PbO (P4/nmm, tetragonal) by r2SCAN+D4 => static εr 15.5; vs observed: static permittivity = 25.9 (tetragonal)
euclase (BeAlSiO4(OH)) by B3LYP => ion-clamped dielectric constant 2.67
NaCeP2Se6 (P21/c, monoclinic) by PBE0 => enthalpy of formation -0.94 eV atom⁻¹
HfNiSn half-Heusler by DFT (PBEsol) => enthalpy of formation -0.68 eV atom⁻¹
alpha-SnS by MS2 => V/N 24.6 Å³/atom; vs observed: volume = 24.54 Å³/atom (diffraction)
CeRhIn5 (P4/mmm, tetragonal) by DFT (PBEsol) => shear modulus of a randomly oriented polycrystal 46.5 GPa, E (polycrystalline average) 117 GPa, isotropic Poisson's ratio 0.261, elastic tensor component C11 149 GPa, elastic tensor component C12 39.8 GPa, elastic tensor component C13 55.5 GPa; vs observed: C11 = 146.7 GPa (tetragonal HoCoGa5 type, single crystal, 300 K, resonant ultrasound spectroscopy), C12 = 45.8 GPa (tetragonal HoCoGa5 type, single crystal, 300 K, resonant ultrasound spectroscopy), C13 = 54 GPa (tetragonal HoCoGa5 type, single crystal, 300 K, resonant ultrasound spectroscopy)
alpha-BeSO4 by r2SCANh => a 4.492 Å, lattice parameter c 6.899 Å; vs observed: a = 4.493, c = 6.894 Å (tetragonal)
olivine-type Cd2GeO4 (Pnma), on the r2SCAN structure by r2SCAN0 => calculated band gap 3.88 eV; vs observed: band gap = 3.15 eV (powder, photoelectrolysis spectra)
tetragonal CeC2 (I4/mmm) by BEEF-vdW, with its ensemble's spread => enthalpy of formation -0.22 eV atom⁻¹; vs observed: formation enthalpy = -97.1 kJ/mol (tetragonal, 298 K)
Ce3Al (P63/mmc) by BEEF-vdW => enthalpy of formation -0.20 eV atom⁻¹; vs observed: formation enthalpy = -22 kcal/mol, or -0.239 eV/atom (298 K)
B2 TiNi by revPBE => shear modulus of a randomly oriented polycrystal 30.3 GPa, E (polycrystalline average) 85.2 GPa, isotropic Poisson's ratio 0.406, elastic tensor component C11 172 GPa, elastic tensor component C12 142 GPa, elastic tensor component C13 142 GPa; vs observed: Young's modulus = 83 GPa (austenite, approximate), Poisson's ratio = 0.33 (austenite, typical value for wire), C11 = 180 GPa (B2), C12 = 150 GPa (B2); TiNi (phase not stated): shear modulus = 27 GPa (parent (austenite) phase)
Pt (Fm-3m) by r2SCAN+D4 => Pt spin magnetic moment ms 0.00 μ_B
Ag2In2GeSe6 (Cc, monoclinic) by AM05 => a 12.796 Å, unit cell dimension b 7.557 Å, lattice parameter c 12.707 Å, angle between the a and c axes 109.58 deg; vs observed: a = 12.692, b = 7.492, c = 12.644 Å (on the paper's own axes)
braunite (Mn7SiO12) by PBE0 => enthalpy of formation -2.10 eV atom⁻¹; vs observed: formation enthalpy = -4261 kJ/mol (braunite, powder, 298.15 K, phase equilibrium with third-law analysis)
hcp Mg (P63/mmc) by rev-vdW-DF2 (remark: the same as without the splitting, since it has no polar mode) => frequency of the highest optical mode at Γ with LO–TO splitting 243 cm⁻¹
NbI5 (P-1) by r2SCAN-L => V/N 41.8 Å³/atom; vs observed: volume = 37.95 Å³/atom (diffraction)
CaFe4Sb12 (Im-3) by PBE+U => Fe spin magnetic moment ms 2.45 μ_B
orthorhombic perovskite SrZrO3 (Pnma, orthorhombic) by BLYP => V/N 14.5 Å³/atom; vs observed: volume = 13.79 Å³/atom (diffraction)
rhombohedral Sb2Te3 (R-3m, rhombohedral) by MS2 => enthalpy of formation -0.11 eV atom⁻¹; vs observed: formation enthalpy = -56.5 kJ/mol (rhombohedral, 298 K)
tolbachite (CuCl2) by r2SCAN+U+rVV10 => a 6.709 Å, unit cell dimension b 3.296 Å, lattice parameter c 6.517 Å, angle between the a and c axes 118.40 deg; vs observed: a = 6.897, b = 3.296, c = 6.816 Å (monoclinic layered, 293 K, x-ray powder diffraction, on the paper's own axes)
K3Ta2AsSe11 (Cc, monoclinic), structure relaxed with r2SCAN+rVV10 by PBE0 => calculated direct gap Eg^dir 2.69 eV
paraelectric SbSI, structure relaxed with r2SCAN+rVV10 by G₀W₀@r2SCAN, plus r2SCAN's shift by spin-orbit coupling => calculated direct gap Eg^dir 2.38 eV; vs observed: smallest direct gap = 1.88 eV (paraelectric, along c, 298 K, E parallel to c, absorption edge)
lime (CaO) by rVV10 => elastic tensor component C33 221 GPa, elastic tensor component C44 76.4 GPa, elastic tensor component C66 76.4 GPa; vs observed: C44 = 81 GPa (NaCl type, single crystal, 298 K)
scheelite-type BaWO4 (I41/a, tetragonal) by optB86b-vdW => bulk elastic modulus 63 GPa; vs observed: bulk modulus = 57 GPa (scheelite, powder x-ray diffraction under pressure)